First-principles data

ordered W0.5Mo0.5B2 in R-3m / PW91 / DOS near EF (about ±0.4 eV): 0.284 states/eV per atom
Co5Mg3O8 in P3m1 / rigid-ion Morse (force field) (remark: not the ground state) / mean atomic volume: 12.0 Å3/atom
tetragonal O3PbTi, -1% (001) biaxial strain / GGA-PBEsol / lowest q = 0 optical phonon frequency ν_opt (minus sign if imaginary): 97.64 cm⁻¹ / average high-frequency dielectric constant: 6.930 / long-wavelength index of refraction (isotropic average): 2.632 / linear birefringence (e-ray index minus o-ray index): -0.107; vs experimental value: unstrained O3PbTi (P4mm): electronic permittivity 7 (300 K), refractive index 2.6977 (at 589 nm)
B2 CoFe, under an applied pressure of 12 GPa / DFT-LDA / mean atomic volume: 10.1 Å3/atom; vs experimental value: CoFe (Pm-3m) at ambient pressure: volume 11.66 Å³/atom (diffraction)
GeSi2 in P-3m1, -2.4% (0001) biaxial strain / GGA-PBEsol / energy difference ΔE with respect to the unstrained lattice: 16.01 meV/atom / average in-plane stress (σxx + σyy)/2 (tensile > 0): -5.252 GPa
LiS2Sb in I4_1/amd, under an applied pressure of 4 GPa / WC / calculated band gap Eg: 0.00 eV
hcp Re in P6_3/mmc, uniaxial strain ∥ [1-100]: -0.8% / GGA-PBE / mean atomic volume: 14.9 Å3/atom; vs experimental value: unstrained Re (P63/mmc): volume 14.71 Å³/atom (diffraction)
NbO6Pb2Zr in P4/mmm / GGA-PBE / lattice parameter a: 4.136 Å / c: 8.278 Å / D_calc: 8.145 g/cc / mean NN distance: 2.223 Å / minimum distance from Pb to its nearest neighbors: 2.922 Å / d_max from Pb to its first coordination shell: 2.929 Å
AlInO3 in R3c, +0.8% (0001) biaxial strain / HSE06@PBE / calculated band gap Eg: 3.95 eV
InNi3 in Cmmm, on the lattice of PdNi3 / GGA-PBEsol / DOS near EF (about ±0.2 eV): 1.014 states/eV per atom / spin polarization near EF: -15.59 % / maximum site-projected spin moment: 0.157 μB
Mo2TaTe8Ti in Pmm2 / rev-vdW-DF2 / heat of formation: -0.34 eV per atom
SiV in Pnma / GGA-PBE / D_calc: 4.931 g/cc / mean NN distance: 2.427 Å / lattice parameter a: 6.028 Å / b-axis lattice constant: 3.701 Å / c: 4.772 Å / shortest V–X distance (X any atom): 2.453 Å
La2O9Sc3Y in P3m1 / MACE-MPA-0 (machine-learned potential) / elastic constant C11: 174.9 GPa / elastic constant C12: 153.9 GPa / elastic constant C13: 101.3 GPa / elastic constant C33: 160.2 GPa / elastic constant C44: 72.33 GPa
KLaO6Sn2 in P4/mmm, +1% (001) biaxial strain / SevenNet-l3i5 (machine-learned potential) / energy difference ΔE with respect to the unstrained lattice: 2.448 meV/atom / average in-plane stress (σxx + σyy)/2 (tensile > 0): 2.797 GPa
ordered Ge0.25Si0.75 in Cm, uniaxial strain ∥ [100]: -1.5% / GGA-PBEsol / energy difference ΔE with respect to the unstrained lattice: 2.159 meV/atom / uniaxial stress (+ tensile, − compressive): -2.234 GPa
GaInNSb in R3m, +0.8% (10-10) biaxial strain / SevenNet-l3i5 (machine-learned potential) / energy difference ΔE with respect to the unstrained lattice: 0.636 meV/atom / average in-plane stress (σxx + σyy)/2 (tensile > 0): 0.552 GPa
ZrMoS4 in P-6m2, -0.8% uniaxial strain along [0001] / rSCAN (remark: doubtful) / DOS near EF (about ±0.2 eV): 0.142 states/eV per atom
CrCuNbO4 in C222_1 / r²SCAN / magnetic moment per atom: 0.00 μ_B/atom
Ag3Sn in P-6m2, under an applied pressure of 7.5 GPa / DFT-LDA / relative change in volume ΔV/V0: -5.906 %
Mg3Se2Te in P-3m1 / PET-OMat-S (machine-learned potential) / bulk elastic modulus: 55 GPa
FeGa4MnO8 in F-43m, uniaxial ε_[110] = -3.6%, ε⊥ = 0 / GGA-PBEsol (remark: not the ground state) / maximum site-projected spin moment: 4.341 μB / energy difference ΔE with respect to the unstrained lattice: 13.41 meV/atom / uniaxial stress (+ tensile, − compressive): -11.06 GPa
Cu8O2SeS in F-43m, -1% biaxial strain in the (001) plane / GGA-PBEsol / calculated band gap Eg: 1.11 eV
alpha-CsPbI3 in Pm-3m, at 0.5 GPa / PBEsol+D3 / mean atomic volume: 46.6 Å3/atom; vs experimental value: CsPbI3 (Pnma) at ambient pressure: volume 47.46 Å³/atom (295 K, diffraction)
K2ZrMoS6 in P4/mmm, at 6 GPa / GGA-PBE / lattice parameter a: 4.806 Å / c: 9.554 Å / D_calc: 3.445 g/cc / mean NN distance: 2.565 Å / average distance from the S site to its first coordination shell: 2.381 Å
C3N3NbTi5 in Cm, uniaxial strain ∥ [100]: -2.4% / r²SCAN / d_max from C to its first coordination shell: 2.172 Å / average Poisson strain: 0.565 %
NiO9Sn3Sr2 in Fmm2 / PBE+U / maximum site-projected spin moment: 1.790 μB
Fe5Co4Pd in P4/mmm, +2% biaxial strain in the (001) plane / vdW-DF-C09 / magnetic moment per atom: 2.14 μ_B/atom
CGe2O6 in C2, -1.6% (001) biaxial strain / HSE06@PBE / calculated smallest valence-to-conduction band gap at the same k-point: 5.875 eV
CoCuAl2 in Cmme, +1.5% biaxial strain in the (001) plane / GGA-PBE / d_max from Co to its first coordination shell: 3.099 Å
ordered Hg0.5Zn0.5Cl2, ultrathin sheet / GGA-PBE / CBM depth below vacuum: 4.98 eV
ordered MoS1.5Te0.5 in Ima2, keeping the Sn2S3Te lattice / GGA-PBE / magnetic moment per atom: 0.06 μ_B/atom
Ag3K2Na3Se4 in Cm / GGA-PBE / lattice parameter a: 17.62 Å / b-axis lattice constant: 4.638 Å / c: 9.803 Å / D_calc: 3.760 g/cc / mean NN distance: 2.773 Å / β angle of the conventional unit cell: 119.9 degrees